DFT results

Formula, Space group, Case, Method, Theoretical band gap [eV], experimental value
monoclinic InScY6N8, "C2/m, No. 12", -, DFT-LDA, 0.4, -
orthorhombic WNbCsO6, "Imma, No. 74", +4.5% isotropic strain within the (100) plane, r²SCANh, 3.6, "unstrained WNbCsO6 (alloy, Fd-3m): band gap = 3.5 eV (diffuse reflectance)"